HSE06 gives HfZrS4 in P-3m1 a computed widest gap in the density of states around E_F of 1.518 eV and a computed gap between the highest occupied and lowest unoccupied levels of 1.518 eV.
In the lab, Ta2O5 (Amm2) shows a band gap of 4.0 eV (powder, diffuse reflectance). mBJ predicts that Ta2O5 in Cmmm has a computed widest gap in the density of states around E_F of 3.505 eV and a computed gap between the highest occupied and lowest unoccupied levels of 3.505 eV.
In the lab, TiO2 (phase not stated) shows a band gap of 3.05 eV (above 800 K). PBE gives TiO2 in Pnma a computed widest gap in the density of states around E_F of 3.099 eV and a computed gap between the highest occupied and lowest unoccupied levels of 3.099 eV.
Experiment gives undoped HfO2 (phase not stated) a band gap of 5.8 eV (approximate). PBE0@PBE predicts that a neutral O vacancy in rutile HfO2 in P42/mnm (24-atom cell) has a computed widest gap in the density of states around E_F of 3.328 eV and a computed gap between the highest occupied and lowest unoccupied levels of 2.805 eV.
PBEsol gives Pb incorporated on the Ga sublattice in a sheet of ordered In0.5Ga0.5S (1-in-9 replacement) a computed widest gap in the density of states around E_F of 0.977 eV and a computed gap between the highest occupied and lowest unoccupied levels of 0.000 eV.
HSE06 predicts that ordered CdSnAs0.5P1.5 in C2 has a computed widest gap in the density of states around E_F of 0.946 eV and a computed gap between the highest occupied and lowest unoccupied levels of 0.946 eV.
HSE06 gives a neutral missing B atom (next to 3 N) in B6PN5 in P31m (supercell size: 36 atoms) a computed widest gap in the density of states around E_F of 2.059 eV, a computed gap between the highest occupied and lowest unoccupied levels of 0.941 eV, a cell spin magnetic moment of 1 μB and a maximum local spin moment of 0.207 μB.
PBEsol0 predicts that Cu incorporated on the Zr sublattice in ordered Hf0.5Zr0.5O2 in Pc (1-in-4 replacement) has a computed widest gap in the density of states around E_F of 3.767 eV, a computed gap between the highest occupied and lowest unoccupied levels of 1.696 eV, a cell spin magnetic moment of 1 μB and a maximum local spin moment of 0.444 μB.
Measurements on MgZn2O3 (alloy, P63mc) find a band gap of 3.99 eV (film, optical transmission). HSEsol gives MgZn2O3 in P31m a computed widest gap in the density of states around E_F of 3.136 eV and a computed gap between the highest occupied and lowest unoccupied levels of 3.136 eV.
PBE gives In incorporated on the Al sublattice (site 2 of 2) in ordered Ga0.5Al0.5N in P3m1 (1-in-8 replacement) a computed widest gap in the density of states around E_F of 2.512 eV and a computed gap between the highest occupied and lowest unoccupied levels of 2.512 eV.
As measured, undoped SiO2 (P42/mnm) has an optical gap of 8.75 eV (single crystal, 290 K, optical absorption threshold). r²SCAN+D4 gives P incorporated on the O sublattice in stishovite (SiO2) in P4_2/mnm (doped at 1 in 16, biaxially strained by -3.6% in the (001) plane) a computed widest gap in the density of states around E_F of 1.545 eV and a computed gap between the highest occupied and lowest unoccupied levels of 1.293 eV.
In experiments on CuCrS2 (R3m), the band gap is 0.83 eV (nanostructure, UV-vis-NIR absorption). In experiments on unstrained CuCrS2 (R3m), the ordered moment is 2.37 μB (for Cr, by neutron diffraction). HSE03 gives CuCrS2 in R3m (under +3% of biaxial strain in the (0001) plane) a computed widest gap in the density of states around E_F of 1.001 eV, a computed gap between the highest occupied and lowest unoccupied levels of 1.001 eV and a maximum local spin moment of 3.052 μB.